Computed values

With PBE+D3(BJ), we obtain for spinel Si3N4 (remark: doubtful: it includes the strain energy of another functional's geometry) a formation energy of -1.2 eV per atom. Experimentally, it has a formation enthalpy of -776 kJ/mol (powder, oxide melt drop solution calorimetry).
Calculations on PtCdAl2 (space group No. 164) with GGA-PBE (remark: doubtful: it includes the strain energy of another functional's geometry) yield a formation energy of -0.4 eV per atom.